PBE run on tetragonal ScGaAl2N4 [P-42m], shear strain of +2.25% between the [001] and [100] directions (remark: doubtful) finished: reciprocal of the direction-averaged inverse hole effective mass = 2.178 m_e
GLLB-SC run on monoclinic SbTeI [P21/c] (remark: doubtful) finished: reciprocal of the direction-averaged inverse hole effective mass = 0.592 m_e
r2SCAN+D3(BJ) run on H4SnN2F2 [C2/m], +0.75% shear strain between [001] and [010] (remark: doubtful) finished: reciprocal of the direction-averaged inverse hole effective mass = 0.981 m_e
r2SCAN run on monoclinic In6ClBr5 [C2/m] (remark: doubtful) finished: reciprocal of the direction-averaged inverse hole effective mass = 0.276 m_e
PBEsol run on monoclinic NaLaScNbO6 [C2/m], [100] axis strained uniaxially by +3% (remark: doubtful) finished: reciprocal of the direction-averaged inverse hole effective mass = 3.524 m_e
TPSS run on trigonal CdZn3S4 [P3m1], -1% equibiaxial strain in (0001) finished: reciprocal of the direction-averaged inverse hole effective mass = 0.527 m_e
PBE run on rhombohedral Zn3SiO5 [R3m] finished: reciprocal of the direction-averaged inverse hole effective mass = 2.185 m_e
LDA run on hexagonal WMoTe4 [P-6m2] (remark: doubtful) finished: reciprocal of the direction-averaged inverse hole effective mass = 1.195 m_e
PBEsol run on β-Sn3N4, -4.5% strain along [0001], no Poisson relaxation (remark: doubtful: the gap is so narrow that the bands may be inverted) finished: reciprocal of the direction-averaged inverse hole effective mass = 1.585 m_e
PBEsol+D3(BJ) run on NaCdHBr2 [Pmmm], on the lattice of NaZnHBr2 finished: reciprocal of the direction-averaged inverse hole effective mass = 0.695 m_e
PBE run on AgHgAsS3 [Cc], -0.5% biaxial strain in the (001) plane finished: reciprocal of the direction-averaged inverse hole effective mass = 1.123 m_e, strain energy = 0.343 meV atom⁻¹, mean in-plane normal stress in the tension-positive convention = -0.354 GPa
PBE run on Be3CdS2Se2 [R3m] finished: reciprocal of the direction-averaged inverse hole effective mass = 0.487 m_e
r2SCAN run on monoclinic SbFeO2F2 [C2/c], +2% equibiaxial strain in (100) (remark: doubtful) finished: reciprocal of the direction-averaged inverse hole effective mass = 1.380 m_e
r2SCAN run on NbVO5 [Cm], -1.2% biaxial strain in the (001) plane (remark: doubtful) finished: reciprocal of the direction-averaged inverse hole effective mass = 2.249 m_e
PBEsol run on orthorhombic Mg3ZnS3Se [Pmm2] (remark: doubtful) finished: reciprocal of the direction-averaged inverse hole effective mass = 0.597 m_e
GFN1-xTB (tight binding) run on orthorhombic W3MoSe8 [Pmm2], [010] axis strained uniaxially by -1.5% finished: reciprocal of the direction-averaged inverse hole effective mass = 0.650 m_e, strain energy = 1.096 meV atom⁻¹, stress along the uniaxial loading direction (positive for tension) = -1.295 GPa
PBE run on WMoO4 [P-6m2] finished: reciprocal of the direction-averaged inverse hole effective mass = 0.503 m_e
PBEsol+D3(BJ) run on trigonal Se [P3221], +2.4% equibiaxial strain in (0001) finished: reciprocal of the direction-averaged inverse hole effective mass = 0.265 m_e; vs experimental value: unstrained Se (trigonal, P3121): hole mass 1.4 m_e (density-of-states)
PBEsol+D3 run on orthorhombic Al4As3Sb [Pmm2] (remark: doubtful) finished: reciprocal of the direction-averaged inverse hole effective mass = 0.348 m_e
PBE run on cubic CsPbBr3, -0.75% equibiaxial strain in (001) finished: reciprocal of the direction-averaged inverse hole effective mass = 0.168 m_e, strain energy = 0.815 meV atom⁻¹, mean in-plane normal stress in the tension-positive convention = -0.375 GPa; vs experimental value: unstrained CsPbBr3 (Pnma): hole mass 0.24 m_e (single crystal, angle-resolved photoelectron spectroscopy)
optB86b-vdW run on tetragonal KLaSn2O6 [P4/mmm] (remark: doubtful) finished: reciprocal of the direction-averaged inverse hole effective mass = 2.071 m_e
PBEsol run on monoclinic ZrWO5 [Pm], -1% equibiaxial strain in (001) finished: reciprocal of the direction-averaged inverse hole effective mass = 1.909 m_e, strain energy = 3.060 meV atom⁻¹, mean in-plane normal stress in the tension-positive convention = -3.255 GPa
revPBE run on cubic PbGeSi4N8 [F-43m] (remark: doubtful) finished: reciprocal of the direction-averaged inverse hole effective mass = 0.816 m_e
r2SCAN run on tetragonal YTaO4 [I-4m2], lattice parameters set to ScTaO4 values finished: reciprocal of the direction-averaged inverse hole effective mass = 2.166 m_e